We ran PET-OMat-S (machine-learned potential) on Ru6CoNiSi4 [Pm] and found that its enthalpy of formation is -0.39 eV per atom.
We ran PET-MAD-S 1.6 (machine-learned potential) on tetragonal NbP [I41md] and found that its enthalpy of formation is -1.11 eV per atom.
Measurements on LiCl (Fm-3m) find a formation enthalpy of -408.5 kJ/mol (compiled standard enthalpy). We ran r2SCAN+D4 on tetragonal LiCl [I4/mmm] and found that its enthalpy of formation is -2.05 eV per atom.
We ran GGA-PBEsol on monoclinic SnSSe [C2] and found that its enthalpy of formation is -0.38 eV per atom.
When tetragonal Mn3Co6Ga2Si [I4/mmm] is calculated with MACE-MPA-0 (machine-learned potential), the enthalpy of formation is -0.32 eV per atom.
Experimentally, ZnTiO3 (R-3) has a formation enthalpy of -309.1 kcal/mol (298 K). When rhombohedral ZnTiO3 [R-3c] is calculated with SevenNet-0 (machine-learned potential), the enthalpy of formation is -2.36 eV per atom.
When tetragonal PbP [P4/mmm] is calculated with r2SCAN+D3(BJ), the enthalpy of formation is 0.59 eV per atom.
We ran MACE-MPA-0 (machine-learned potential) on monoclinic Sc4AlN5 [C2/m] and found that its enthalpy of formation is -1.75 eV per atom.
When InGaSeTe [P4/mbm] is calculated with GGA-PBE, the enthalpy of formation is -0.39 eV per atom.
When Cr2SbBr2I [Pmm2] is calculated with DFT-LDA, the enthalpy of formation is -0.42 eV per atom.
When orthorhombic KNi2ZnF7 [Imma] is calculated with PBE+U, the enthalpy of formation is -2.50 eV per atom.
When Nb2S5 [C2/m] is calculated with GGA-PBE, the enthalpy of formation is -0.66 eV per atom.
We ran GGA-PBEsol on cubic Mg2HfZrO6 [Fm-3m] and found that its enthalpy of formation is -2.66 eV per atom.
We ran r²SCAN on monoclinic TaNb3As2Bi2 [Cm] (remark: doubtful: it includes the strain energy of another functional's geometry) and found that its enthalpy of formation is -0.22 eV per atom.
When rhombohedral Sc3GaAlN5 [R3m] is calculated with DFT-LDA (remark: doubtful: it includes the strain energy of another functional's geometry), the enthalpy of formation is -1.72 eV per atom.
We ran GGA-PBE on tetragonal CoP2O6 [P42/mnm] and found that its enthalpy of formation is -1.35 eV per atom.
We ran rVV10 on In8MoSSe6 [P3m1] and found that its enthalpy of formation is -0.26 eV per atom.
When monoclinic Y2ScGaN4 [P2/m] is calculated with GGA-PBEsol, the enthalpy of formation is -1.40 eV per atom.
We ran PBE+D3 on cubic Ga3Te4 [Fd-3m] and found that its enthalpy of formation is -0.18 eV per atom.
When hexagonal NbMoCo6 [P-6m2] is calculated with GGA-PBE, the enthalpy of formation is -0.13 eV per atom.
When rhombohedral Nb4CN3 [R-3m] is calculated with PET-OMAD-S (machine-learned potential), the enthalpy of formation is -1.08 eV per atom.
We ran r2SCAN+rVV10 on Pb2SiC [Cm] (remark: doubtful: it includes the strain energy of another functional's geometry) and found that its enthalpy of formation is 0.61 eV per atom.
We ran PBE+rVV10L on hexagonal Pd4GeHf [P-6m2] (remark: doubtful: it includes the strain energy of another functional's geometry) and found that its enthalpy of formation is -0.52 eV per atom.
We ran MACE-MPA-0 (machine-learned potential) on rhombohedral La2GaAlO6 [R-3] and found that its enthalpy of formation is -3.15 eV per atom.
We ran SevenNet-0 (machine-learned potential) on cubic Ca2TiRuO6 [Fm-3m] and found that its enthalpy of formation is -2.42 eV per atom.
When monoclinic In5Ga3P3Sb5 [Pm] is calculated with PET-OMAD-S (machine-learned potential), the enthalpy of formation is -0.10 eV per atom.
We ran GGA-PBE on Y2CO [R-3m] and found that its enthalpy of formation is -1.76 eV per atom.
When rhombohedral Pb2Cd2SnSe5 [R3m] is calculated with r²SCAN, the enthalpy of formation is -0.60 eV per atom.
We ran SevenNet-0 (machine-learned potential) on GaAlN2 [P3m1] (P3m1 order with 38% unlike pairs) and found that its enthalpy of formation is -0.99 eV per atom.
We ran rSCAN on KLi7O4 [P-43m] and found that its enthalpy of formation is -1.64 eV per atom.
When rhombohedral Y6TeO12 [R-3] is calculated with r²SCAN (remark: doubtful: it includes the strain energy of another functional's geometry), the enthalpy of formation is -3.47 eV per atom.
When trigonal MgHg3Se2Te2 [P3m1] is calculated with PET-OMat-S (machine-learned potential), the enthalpy of formation is -0.37 eV per atom.